{"compound": "intermetallic Mn2Pt3Pd3", "space_group": "P1", "method": "MS-PBEl", "net magnetic moment μ [μB per atom]": 0.00}
{"compound": "C10H16N2O2", "space_group": "P-1", "system": "at 1 GPa", "method": "r2SCAN+D3(BJ)", "theoretical band-gap energy [eV]": 3.28}
{"compound": "NaClF", "space_group": "I4/mmm", "system": "+0.8% biaxial strain in the (110) plane", "method": "HSE06", "theoretical lowest direct bandgap [eV]": 3.815, "strain energy per atom [meV per atom]": 0.067, "avg. in-plane stress (+ = tension) [GPa]": 0.301}
{"compound": "titanium niobium aluminum carbide TiNb2AlC2", "space_group": "P63/mmc", "method": "HISS", "lowest q = 0 optical phonon frequency ν_opt (minus sign if imaginary) [1/cm]": 80.09}
{"compound": "carbon dioxide-III", "observed": "CO2 (alpha-CO2 (cubic), Pa-3): highest zone-centre phonon = 2344 cm⁻¹ (film, 65 K, infrared transmission spectroscopy)", "method": "HSE06+D3", "remark": "without LO-TO splitting", "highest phonon wavenumber at q = 0 (without LO–TO splitting) [1/cm]": 2452}
{"compound": "AlO", "space_group": "Imm2", "system": "-3% biaxial strain in the (010) plane, other dimensions held", "method": "GGA-PBEsol", "hole conductivity effective mass (directional harmonic mean) [m0]": 1.147, "strain energy per atom [meV per atom]": 25.66, "avg. in-plane stress (+ = tension) [GPa]": -9.474}
{"compound": "intermetallic Sc4Ni", "space_group": "I4/m", "method": "r²SCAN", "heat of formation [eV atom⁻¹]": -0.17}
{"compound": "TiTaFeCo", "space_group": "F-43m", "system": "-2% biaxial strain in the (001) plane", "method": "r²SCAN", "net magnetic moment μ [μB per atom]": 0.46}
{"compound": "scandium aluminum nitride Sc9Al3N2", "space_group": "P-3m1", "system": "+3% isotropic strain within the (0001) plane", "method": "HSE06", "N(E) within ~0.4 eV of EF [states/eV per atom]": 0.674}
{"compound": "hafnium molybdenum nitride HfMoN2", "space_group": "P4/mmm", "method": "LDA+SOC", "N(E) within ~0.2 eV of EF [states/eV per atom]": 0.621}
{"compound": "intermetallic CoPt2In3", "space_group": "P-3m1", "method": "GGA-PBEsol", "heat of formation [eV atom⁻¹]": -0.20}
{"compound": "intermetallic CrPt5", "space_group": "Pm", "method": "HSE06", "remark": "doubtful: this method may have relaxed the cell to another structure than the given one", "atomic volume [Å^3/atom]": 15.2}